First-principles data

At the HSE06 level, SrPbF4 [R-3m, No. 166] (at the lattice parameters of SrCaF4) shows a theoretical energy gap of 5.7 eV.
According to SCAN+rVV10, Pt4S3Se2Te3 [P3m1, No. 156] has a theoretical energy gap of 0.0 eV.
According to PBEsol+D3(BJ), SnGe3S8 [P1, No. 1] has a theoretical energy gap of 1.5 eV.
At the GW (G₀W₀@r2SCAN) level, SnSi3O8 [Cmmm, No. 65] (at the lattice parameters of GeSi3O8) shows a theoretical energy gap of 7.7 eV.
At the PBEsol level, Cd5SSeTe3 [R3m, No. 160] ([0001] axis strained uniaxially by -1.6%) shows a theoretical energy gap of 0.2 eV.
According to TASK, AgAlTe2 [R-3m, No. 166] has a theoretical energy gap of 1.4 eV. In experiments on AgAlTe2 (I-42d), the band gap is 2.35 eV.
At the LDA level, TeO2 [Pmc21] shows a theoretical energy gap of 3.1 eV. In experiments on TeO2 (P41212), the optical gap is 3.5 eV.
At the GW (G₀W₀@HSE06) level, MgZn5Se6 [P3m1, No. 156] shows a theoretical energy gap of 3.1 eV.
According to HSE06, Cs5K3S2Se2 [Cm, No. 8] ([100] axis strained uniaxially by -2.4%) has a theoretical energy gap of 2.8 eV.
At the LDA level, K2LiAlH6 [Fm-3m, No. 225] (under biaxial strain of +0.8% in the (001) plane) shows a theoretical energy gap of 2.1 eV.
At the evGW0@r2SCAN level, Ba2LaTaO6 [C2/m] shows a theoretical energy gap of 5.4 eV.
At the HSE06 level, Ca2AsF [Pmmn] shows a theoretical energy gap of 1.8 eV.
At the DD-r2SCANH level, Al3BNP3 [Cm, No. 8] shows a theoretical energy gap of 1.1 eV.
At the HSE12s level, Y3CoAl3Sn2 [P-62m] shows a theoretical energy gap of 0.0 eV.
According to HSE06, Al2PBi [I-42d, No. 122] has a theoretical energy gap of 1.5 eV.
At the HSE06 level, wurtzite BP [P6_3mc, No. 186] (under biaxial strain of +2.25% in the (11-20) plane) shows a theoretical energy gap of 1.7 eV. As measured, unstrained BP (F-43m) has a band gap of 2.1 eV.
According to LAK, tetragonal YNbO4 [I41/a] has a theoretical energy gap of 4.6 eV. In experiments on YNbO4 (C2/c), the band gap is 4.1 eV (powder, absorption edge and luminescence excitation).
According to LDA, Tl4SbAsBi2 [I-4, No. 82] has a theoretical energy gap of 0.0 eV.
According to evGW0@r2SCAN, Ba3NiO4 [I4/mmm, No. 139] has a theoretical energy gap of 2.5 eV.
At the HSE06 level, SbB3P2As2 [P3m1, No. 156] (at the lattice parameters of AlB3P2As2) shows a theoretical energy gap of 0.0 eV.
At the r2SCAN+D3(BJ) level, Ca2Hf3O8 [C2/m] (+1.5% shear strain between [100] and [010]) shows a theoretical energy gap of 4.7 eV.
At the LDA level, InGa3Te3Se [P3m1, No. 156] (under biaxial strain of +1.5% in the (0001) plane) (remark: doubtful: the gap is so narrow that the bands may be crossed or inverted) shows a theoretical energy gap of 0.0 eV.
At the LDA level, SrLa [P4/nmm, No. 129] (at the lattice parameters of CaLa) shows a theoretical energy gap of 0.0 eV.
According to r²SCAN, Ba3SrN4Br2 [P1, No. 1] has a theoretical energy gap of 0.0 eV.